Calculated properties

Formula & Space group & System & Functional & Remark & Result & experimental value \\
\hline
pyrite-type zinc peroxide & - & (110) biaxial strain, ε = -0.5% & r2SCAN meta-GGA & - & lowest zone-center optical phonon frequency (negative if imaginary) 131.3 cm^-1; ⟨ε$_∞$⟩ 3.791; directionally averaged long-wavelength refractive index 1.947 & - \\
CB4Cl6O & R3m & - & SevenNet-0+D3(BJ) (machine-learned potential) & - & atomic volume 21.4 A^3/atom & volume = 22.69 Å³/atom (292 K, diffraction) \\
zinc blende gallium nitride & F$\bar{4}$3m & at a pressure of 8 GPa & DFT (PBEsol) & without LO-TO splitting & ω$_{max}$(Γ) 565 cm^-1 & GaN (F-43m) at ambient pressure: highest zone-centre phonon = 552 cm⁻¹ \\
MoSnS$_4$ & I$\bar{4}$ & in the unit cell of HfSnS$_4$ & GW (G0W0 from HSE06) & doubtful & calculated band-gap energy 0.63 eV & - \\
VWRhAg & Pmmm & - & r2SCAN meta-GGA & without LO-TO splitting & ω$_{max}$(Γ) 243 cm^-1 & - \\
GeP & R3m & - & v2-sregTM & - & density of states within about 0.2 eV of the Fermi energy 0.022 states/eV per atom & - \\
NbTiMo$_4$ & Cmmm & - & r2SCAN meta-GGA & - & lowest zone-center optical phonon frequency (negative if imaginary) 191.8 cm^-1 & - \\
ZrV4Mo3 & P4/mmm & - & DFT (PBEsol) & - & density of states within about 0.2 eV of the Fermi energy 1.236 states/eV per atom & - \\
YScAlN$_3$ & P3m1 & - & PET-OMAD-S (machine-learned potential) & - & K$_0$ 196 GPa & - \\
Ti$_4$Si$_3$Pt & Cmmm & - & DFT (PBEsol) & doubtful: it relaxed to a cell whose proportions differ from the given one's by over 8% & atomic volume 14.2 A^3/atom & - \\
ScZnAsO & P4/nmm & - & DFT (PBEsol) & - & K$_0$ 89 GPa & - \\
La$_2$FeAlO$_6$ & I4/m & (001) biaxial strain, ε = +3% & HISS & not the ground state & calculated band-gap energy 4.41 eV & - \\